Computed values

DFT-r2SCAN gives ReMoAu10 intermetallic (space group No. 44) a volume of 17.1 Å³ per atom. SOGGA predicts that Ni6AgBi (space group P4/mmm) has a volume of 12.5 Å³ per atom. DFT-PBEsol gives the zinc cadmium mercury telluride Zn2CdHgTe4 (space group No. 121) a volume of 31.0 Å³ per atom. DFT-HSE06 predicts that InAl3Sb3As (space group No. 1) has a volume of 29.0 Å³ per atom. PET-OMat-S (machine-learned potential) gives TaNb3Pt12 intermetallic (space group No. 42) a volume of 15.9 Å³ per atom. PET-MAD-S 1.6 (machine-learned potential) predicts that the zinc silver fluoride Zn2AgF5 (space group No. 63) has a volume of 12.8 Å³ per atom. MACE-MPA-0 (machine-learned potential) gives Sc2CoRh3Sn2 intermetallic (space group No. 69) a volume of 16.4 Å³ per atom. DFT-r2SCAN predicts that the barium gold arsenide BaAu4As2 (space group No. 12) has a volume of 24.7 Å³ per atom. PET-OMAD-S+D3(BJ) (machine-learned potential) gives ScAsS4 (space group No. 2) a volume of 20.5 Å³ per atom. MEAM (force field) predicts that A15 molybdenum has a volume of 15.8 Å³ per atom. Experiment gives Mo (Im-3m) a volume of 15.57 Å³/atom (diffraction). DFT-r2SCAN predicts that the silver chloride Ag3Cl5 (space group No. 12) has a volume of 24.2 Å³ per atom. DFT-PBEsol predicts that Cs2RbTcO4 (space group I-42m) has a volume of 23.1 Å³ per atom. mBEEF predicts that GdTlTe2 (space group R-3m) has a volume of 35.9 Å³ per atom. DFT-r2SCAN gives BaAuZnIn (space group R3m) a volume of 27.9 Å³ per atom. DFT-r2SCAN gives the ruthenium tin selenide RuSnSe (space group No. 14) a volume of 20.3 Å³ per atom. r2SCAN+D3(BJ) predicts that the calcium rhodium indium germanide Ca3RhIn3Ge2 (space group No. 189) has a volume of 22.3 Å³ per atom.